Calculated properties

r2SCAN gives CuZn2AlTe4 (I-4) (temperature: 300) a phonon thermal conductivity along the c axis at room temperature from r2SCAN Boltzmann transport calculations of 10.91 W m⁻¹ K⁻¹.

DD-r²SCANH with spin-orbit coupling gives zinc-blende MgTe a calculated band gap of 3.86 eV. In experiments on it, the band gap is 3.67 eV (2 K).

r²SCAN+rVV10 predicts that a (100) slab of Mg2Cu2SnGe (P-4m2) has a surface energy per unit area of 1.18 J m⁻².

r2SCAN predicts that GdBiFe2O6 (P21/m) has a shear modulus μ of 78 GPa and a Young's modulus of elasticity of 205 GPa.

HSE06 predicts that Ge2SeS (R3m) has a calculated direct gap Eg^dir of 0.88 eV, a crystal density of 4.74 g cm⁻³ and an energy above the convex hull of competing phases of 117 meV per atom. When Ge2SeS (alloy, Pnma) is measured, the smallest direct gap is 1.38 eV (polarised absorption and photoreflectance).

r2SCAN gives TaReSi4 (P4/mmm) a crystal density of 9.73 g cm⁻³, an energy above the convex hull of competing phases of 76 meV per atom, an atomization energy per atom of 6.00 eV/atom and a density of states at the Fermi level of 0.22 per eV per atom.

HSE06 gives Mg3BeSe4 (I-42m) a calculated band gap of 3.79 eV.

r²SCAN+rVV10 gives Si(SeO3)2 (Pa-3) an incompressibility of 78 GPa.

r2SCAN predicts that the (021) surface of BeSiAsP (Pmm2) (remark: may be polar) has a surface energy per unit area of 1.27 J m⁻².

r2SCAN gives HfIr6InB (P4/mmm) a crystal density of 18.49 g cm⁻³, an energy above the convex hull of competing phases of 13 meV per atom, an atomization energy per atom of 6.96 eV/atom and a density of states at the Fermi level of 0.39 per eV per atom.

r2SCAN gives alpha-LiMgP a shear modulus μ of 47 GPa and a Young's modulus of elasticity of 110 GPa.

HSE06 gives Ba3Ga3N5 (P-1) a calculated direct gap Eg^dir of 2.47 eV, a calculated band gap with SOC of 2.36 eV, a crystal density of 6.18 g cm⁻³ and an energy above the convex hull of competing phases of 24 meV per atom. Experimentally, Ba3Ga3N5 (monoclinic, C2/c) has a density of 6.004 g/cm³ (calculated from X-ray cell).